SrBe(OH)4 (I41/acd): calculated and measured properties

Volume
- calculated, r²SCAN: 9.64 Å³/atom
- experiment: 9.79 Å³/atom (293 K, diffraction)